First-principles data

At the HSE06@PBE level, the (110) face of BSbO$_{4}$ (#141) (4.4 Å thick) shows a computed band gap of 3.24 eV.

According to HSE06@PBE, a sheet of W3S4Se2 (Cm) (1 layer) has a computed band gap of 2.40 eV.

At the PBEsol level, LuMg4RbSb4 (#10) shows a computed band gap of 0.21 eV.

At the PBEsol level, chromium niobate (CrNbO$_{4}$) (#119) shows a computed band gap of 0.00 eV. In the lab, CrNbO4 (alloy, P42/mnm) shows a band gap of 2.39 eV (UV-vis diffuse reflectance).

According to SCAN, corundum-type indium oxide has a computed band gap of 1.47 eV. In the lab, it shows an optical gap of 3.7 eV (corundum (α)).

At the HSE03 level, rock-salt lead telluride shows a computed band gap of 0.90 eV. Experimentally, PbTe (Fm-3m) has a band gap of 0.32 eV (298 K).

According to HSEsol, an ultrathin sheet of Sn$_{3}$GeS$_{4}$Se$_{4}$ has a computed band gap of 1.26 eV.

At the HSE06@PBE level, RbLaF$_{4}$ (#166) (remark: doubtful: the result may have an error that comes from the set-up or the analysis) shows a computed band gap of 10.85 eV.